1. Be2SnGeP4 [I-4, No. 82]: r²SCAN maximum directional lattice thermal conductivity at 300 K from the Boltzmann transport equation with r2SCAN 41.44 W m⁻¹ K⁻¹
2. BeSiS3 [P42/mcm, No. 132], temperature: 300: r²SCAN maximum directional lattice thermal conductivity at 300 K from the Boltzmann transport equation with r2SCAN 20.11 W m⁻¹ K⁻¹, average LTC at 300 K excluding isotope scattering, from r2SCAN Boltzmann transport calculations 18.60 W m⁻¹ K⁻¹, four-phonon contribution to the total scattering rate of heat-carrying phonons at 300 K (BTE, r2SCAN) 5.2 %, phonon mean free path at 50% cumulative lattice thermal conductivity at 300 K (BTE, r2SCAN) 81.0 nm, BTE-calculated LTC along the a axis at 300 K using r2SCAN 17.13 W m⁻¹ K⁻¹, BTE-calculated b-direction phonon thermal conductivity κph at 300 K in r2SCAN 17.13 W m⁻¹ K⁻¹
3. HgBe4Te4Se [R3m], temperature: 300: r²SCAN maximum directional lattice thermal conductivity at 300 K from the Boltzmann transport equation with r2SCAN 8.12 W m⁻¹ K⁻¹, average LTC at 300 K excluding isotope scattering, from r2SCAN Boltzmann transport calculations 6.48 W m⁻¹ K⁻¹, four-phonon contribution to the total scattering rate of heat-carrying phonons at 300 K (BTE, r2SCAN) 15.6 %, phonon mean free path at 50% cumulative lattice thermal conductivity at 300 K (BTE, r2SCAN) 30.3 nm, BTE-calculated LTC along the a axis at 300 K using r2SCAN 8.12 W m⁻¹ K⁻¹, BTE-calculated b-direction phonon thermal conductivity κph at 300 K in r2SCAN 8.12 W m⁻¹ K⁻¹
4. Ga3Te2Se [Cmcm, No. 63], temperature: 300: r2SCAN+rVV10 maximum directional lattice thermal conductivity at 300 K from the Boltzmann transport equation with r2SCAN 15.07 W m⁻¹ K⁻¹, average LTC at 300 K excluding isotope scattering, from r2SCAN Boltzmann transport calculations 10.51 W m⁻¹ K⁻¹, four-phonon contribution to the total scattering rate of heat-carrying phonons at 300 K (BTE, r2SCAN) 10.2 %, phonon mean free path at 50% cumulative lattice thermal conductivity at 300 K (BTE, r2SCAN) 158.0 nm, BTE-calculated LTC along the a axis at 300 K using r2SCAN 14.18 W m⁻¹ K⁻¹, BTE-calculated b-direction phonon thermal conductivity κph at 300 K in r2SCAN 15.07 W m⁻¹ K⁻¹
5. layered alpha-LiAlO2, temperature: 300: r²SCAN maximum directional lattice thermal conductivity at 300 K from the Boltzmann transport equation with r2SCAN 30.59 W m⁻¹ K⁻¹, average LTC at 300 K excluding isotope scattering, from r2SCAN Boltzmann transport calculations 25.02 W m⁻¹ K⁻¹, four-phonon contribution to the total scattering rate of heat-carrying phonons at 300 K (BTE, r2SCAN) 15.0 %, phonon mean free path at 50% cumulative lattice thermal conductivity at 300 K (BTE, r2SCAN) 15.9 nm, BTE-calculated LTC along the a axis at 300 K using r2SCAN 30.59 W m⁻¹ K⁻¹, BTE-calculated b-direction phonon thermal conductivity κph at 300 K in r2SCAN 30.59 W m⁻¹ K⁻¹ [measured: LiAlO2 (P41212): thermal conductivity = 13.5 W/(m K) (300 K, experimental value quoted from Ortiz et al.)]
6. CsAg3Hg2SnAs4Te2Se10 [C2], temperature: 300: r2SCAN+rVV10 maximum directional lattice thermal conductivity at 300 K from the Boltzmann transport equation with r2SCAN 0.30 W m⁻¹ K⁻¹, average LTC at 300 K excluding isotope scattering, from r2SCAN Boltzmann transport calculations 0.26 W m⁻¹ K⁻¹, four-phonon contribution to the total scattering rate of heat-carrying phonons at 300 K (BTE, r2SCAN) 22.0 %, phonon mean free path at 50% cumulative lattice thermal conductivity at 300 K (BTE, r2SCAN) 8.1 nm, BTE-calculated LTC along the a axis at 300 K using r2SCAN 0.26 W m⁻¹ K⁻¹, BTE-calculated b-direction phonon thermal conductivity κph at 300 K in r2SCAN 0.23 W m⁻¹ K⁻¹
7. K5SnP3 [P21/c, No. 14], temperature: 300: r2SCAN+rVV10 maximum directional lattice thermal conductivity at 300 K from the Boltzmann transport equation with r2SCAN 0.73 W m⁻¹ K⁻¹, average LTC at 300 K excluding isotope scattering, from r2SCAN Boltzmann transport calculations 0.63 W m⁻¹ K⁻¹, four-phonon contribution to the total scattering rate of heat-carrying phonons at 300 K (BTE, r2SCAN) 12.4 %, phonon mean free path at 50% cumulative lattice thermal conductivity at 300 K (BTE, r2SCAN) 13.1 nm, BTE-calculated LTC along the a axis at 300 K using r2SCAN 0.71 W m⁻¹ K⁻¹, BTE-calculated b-direction phonon thermal conductivity κph at 300 K in r2SCAN 0.53 W m⁻¹ K⁻¹
8. ZrMoC2 [R3m, No. 160], temperature: 300: r²SCAN (remark: without scattering by electrons; metallic, and in good metals electrons carry most of the heat; the lattice part leaves out scattering by electrons, so may be too high) maximum directional lattice thermal conductivity at 300 K from the Boltzmann transport equation with r2SCAN 68.87 W m⁻¹ K⁻¹, average LTC at 300 K excluding isotope scattering, from r2SCAN Boltzmann transport calculations 97.06 W m⁻¹ K⁻¹, BTE-calculated LTC along the a axis at 300 K using r2SCAN 68.87 W m⁻¹ K⁻¹, BTE-calculated b-direction phonon thermal conductivity κph at 300 K in r2SCAN 68.87 W m⁻¹ K⁻¹, c-axis lattice thermal conductivity at 300 K from the Boltzmann transport equation with r2SCAN 54.32 W m⁻¹ K⁻¹
9. BaPtO3 [Pnma], temperature: 300: r²SCAN maximum directional lattice thermal conductivity at 300 K from the Boltzmann transport equation with r2SCAN 26.24 W m⁻¹ K⁻¹, average LTC at 300 K excluding isotope scattering, from r2SCAN Boltzmann transport calculations 10.77 W m⁻¹ K⁻¹, four-phonon contribution to the total scattering rate of heat-carrying phonons at 300 K (BTE, r2SCAN) 8.3 %, phonon mean free path at 50% cumulative lattice thermal conductivity at 300 K (BTE, r2SCAN) 29.2 nm, BTE-calculated LTC along the a axis at 300 K using r2SCAN 26.24 W m⁻¹ K⁻¹, BTE-calculated b-direction phonon thermal conductivity κph at 300 K in r2SCAN 2.64 W m⁻¹ K⁻¹
10. Mg3BiN [P63/mmc, No. 194], temperature: 300: r2SCAN+rVV10 maximum directional lattice thermal conductivity at 300 K from the Boltzmann transport equation with r2SCAN 4.02 W m⁻¹ K⁻¹, average LTC at 300 K excluding isotope scattering, from r2SCAN Boltzmann transport calculations 3.93 W m⁻¹ K⁻¹, four-phonon contribution to the total scattering rate of heat-carrying phonons at 300 K (BTE, r2SCAN) 5.2 %, phonon mean free path at 50% cumulative lattice thermal conductivity at 300 K (BTE, r2SCAN) 48.3 nm, BTE-calculated LTC along the a axis at 300 K using r2SCAN 3.78 W m⁻¹ K⁻¹, BTE-calculated b-direction phonon thermal conductivity κph at 300 K in r2SCAN 3.78 W m⁻¹ K⁻¹
11. spinel Mg2GeO4, temperature: 300: r²SCAN maximum directional lattice thermal conductivity at 300 K from the Boltzmann transport equation with r2SCAN 34.13 W m⁻¹ K⁻¹, average LTC at 300 K excluding isotope scattering, from r2SCAN Boltzmann transport calculations 35.78 W m⁻¹ K⁻¹, four-phonon contribution to the total scattering rate of heat-carrying phonons at 300 K (BTE, r2SCAN) 3.0 %, phonon mean free path at 50% cumulative lattice thermal conductivity at 300 K (BTE, r2SCAN) 116.9 nm, BTE-calculated LTC along the a axis at 300 K using r2SCAN 34.13 W m⁻¹ K⁻¹, BTE-calculated b-direction phonon thermal conductivity κph at 300 K in r2SCAN 34.13 W m⁻¹ K⁻¹
12. HfSnTe3 [Fddd], temperature: 300: r²SCAN maximum directional lattice thermal conductivity at 300 K from the Boltzmann transport equation with r2SCAN 1.61 W m⁻¹ K⁻¹, average LTC at 300 K excluding isotope scattering, from r2SCAN Boltzmann transport calculations 1.18 W m⁻¹ K⁻¹, four-phonon contribution to the total scattering rate of heat-carrying phonons at 300 K (BTE, r2SCAN) 8.6 %, phonon mean free path at 50% cumulative lattice thermal conductivity at 300 K (BTE, r2SCAN) 35.2 nm, BTE-calculated LTC along the a axis at 300 K using r2SCAN 0.80 W m⁻¹ K⁻¹, BTE-calculated b-direction phonon thermal conductivity κph at 300 K in r2SCAN 1.61 W m⁻¹ K⁻¹
13. Cd2GeTe4 [I-4, No. 82], temperature: 300: r2SCAN+rVV10 maximum directional lattice thermal conductivity at 300 K from the Boltzmann transport equation with r2SCAN 3.17 W m⁻¹ K⁻¹, average LTC at 300 K excluding isotope scattering, from r2SCAN Boltzmann transport calculations 2.73 W m⁻¹ K⁻¹, four-phonon contribution to the total scattering rate of heat-carrying phonons at 300 K (BTE, r2SCAN) 12.5 %, phonon mean free path at 50% cumulative lattice thermal conductivity at 300 K (BTE, r2SCAN) 46.1 nm, BTE-calculated LTC along the a axis at 300 K using r2SCAN 3.17 W m⁻¹ K⁻¹, BTE-calculated b-direction phonon thermal conductivity κph at 300 K in r2SCAN 3.17 W m⁻¹ K⁻¹
14. ceria (CeO2), temperature: 300: r²SCAN maximum directional lattice thermal conductivity at 300 K from the Boltzmann transport equation with r2SCAN 13.95 W m⁻¹ K⁻¹, average LTC at 300 K excluding isotope scattering, from r2SCAN Boltzmann transport calculations 13.98 W m⁻¹ K⁻¹, four-phonon contribution to the total scattering rate of heat-carrying phonons at 300 K (BTE, r2SCAN) 4.6 %, phonon mean free path at 50% cumulative lattice thermal conductivity at 300 K (BTE, r2SCAN) 9.2 nm, BTE-calculated LTC along the a axis at 300 K using r2SCAN 13.95 W m⁻¹ K⁻¹, BTE-calculated b-direction phonon thermal conductivity κph at 300 K in r2SCAN 13.95 W m⁻¹ K⁻¹ [measured: thermal conductivity = 12 W/(m K) (ceramic, 300 K)]
15. CaTiAu2Sn2 [I-42d, No. 122], temperature: 300: r²SCAN maximum directional lattice thermal conductivity at 300 K from the Boltzmann transport equation with r2SCAN 4.80 W m⁻¹ K⁻¹, average LTC at 300 K excluding isotope scattering, from r2SCAN Boltzmann transport calculations 4.78 W m⁻¹ K⁻¹, four-phonon contribution to the total scattering rate of heat-carrying phonons at 300 K (BTE, r2SCAN) 6.0 %, phonon mean free path at 50% cumulative lattice thermal conductivity at 300 K (BTE, r2SCAN) 83.9 nm, BTE-calculated LTC along the a axis at 300 K using r2SCAN 4.69 W m⁻¹ K⁻¹, BTE-calculated b-direction phonon thermal conductivity κph at 300 K in r2SCAN 4.69 W m⁻¹ K⁻¹
16. NaLiBe2As2 [P4/nmm, No. 129], temperature: 300: r²SCAN maximum directional lattice thermal conductivity at 300 K from the Boltzmann transport equation with r2SCAN 7.64 W m⁻¹ K⁻¹, average LTC at 300 K excluding isotope scattering, from r2SCAN Boltzmann transport calculations 5.86 W m⁻¹ K⁻¹, four-phonon contribution to the total scattering rate of heat-carrying phonons at 300 K (BTE, r2SCAN) 11.8 %, phonon mean free path at 50% cumulative lattice thermal conductivity at 300 K (BTE, r2SCAN) 14.2 nm, BTE-calculated LTC along the a axis at 300 K using r2SCAN 7.64 W m⁻¹ K⁻¹, BTE-calculated b-direction phonon thermal conductivity κph at 300 K in r2SCAN 7.64 W m⁻¹ K⁻¹